[PBEsol] WVCSi (space group Pmm2): isotropic Poisson ratio (VRH) = 0.314, aggregate compressional wave velocity V_P = 6.339 km s⁻¹, transverse sound velocity v_t of the polycrystalline aggregate = 3.299 km s⁻¹, Debye temperature from elastic constants = 476.3 K
[PBEsol] osmium dioxide (OsO2) (space group Pa-3): isotropic Poisson ratio (VRH) = 0.296, aggregate compressional wave velocity V_P = 6.662 km s⁻¹, transverse sound velocity v_t of the polycrystalline aggregate = 3.584 km s⁻¹, Debye temperature from elastic constants = 559.1 K
[r2SCAN] Ti4N (space group Pm-3m): isotropic Poisson ratio (VRH) = 0.275, aggregate compressional wave velocity V_P = 7.746 km s⁻¹, transverse sound velocity v_t of the polycrystalline aggregate = 4.314 km s⁻¹, Debye temperature from elastic constants = 587.3 K
[r2SCAN] B20 nickel monosilicide (space group P2_13): isotropic Poisson ratio (VRH) = 0.384, aggregate compressional wave velocity V_P = 6.462 km s⁻¹, transverse sound velocity v_t of the polycrystalline aggregate = 2.803 km s⁻¹, Debye temperature from elastic constants = 422.2 K [experiment: NiSi (Pnma): Debye temperature = 497 K (single crystal, calorimetric, T^3 term of the low-temperature specific heat)]
[PBEsol] CaLaIrZn (space group Amm2): isotropic Poisson ratio (VRH) = 0.315, aggregate compressional wave velocity V_P = 3.584 km s⁻¹, transverse sound velocity v_t of the polycrystalline aggregate = 1.862 km s⁻¹, Debye temperature from elastic constants = 216.0 K
[HSE06] NbAgCu4 (space group F-43m): isotropic Poisson ratio (VRH) = 0.301, aggregate compressional wave velocity V_P = 5.093 km s⁻¹, transverse sound velocity v_t of the polycrystalline aggregate = 2.718 km s⁻¹, Debye temperature from elastic constants = 379.1 K
[PBEsol] Ra2LaFeO6 (space group Fm-3m) (remark: not the ground state): isotropic Poisson ratio (VRH) = 0.302, aggregate compressional wave velocity V_P = 5.121 km s⁻¹, transverse sound velocity v_t of the polycrystalline aggregate = 2.726 km s⁻¹, Debye temperature from elastic constants = 368.9 K
[PBEsol] MgYPdAg (space group F-43m): isotropic Poisson ratio (VRH) = 0.390, aggregate compressional wave velocity V_P = 4.030 km s⁻¹, transverse sound velocity v_t of the polycrystalline aggregate = 1.714 km s⁻¹, Debye temperature from elastic constants = 214.4 K, elastic tensor component C11 = 113.9 GPa, elastic tensor component C12 = 72.61 GPa